Calculated properties

## KTb2CuS4 (Cmcm)
r2SCAN results
volume: 23 Å³ per atom
measured: volume 22.82 Å³/atom (diffraction)

## Sc2GeO2 (I4/mmm)
r2SCAN results
volume: 16 Å³ per atom

## Mg2ZnS3 (Cc)
HSE06 results
volume: 22 Å³ per atom

## calcium chromate (I41/amd)
HSE06 results
volume: 14 Å³ per atom
measured: volume 13.89 Å³/atom (diffraction)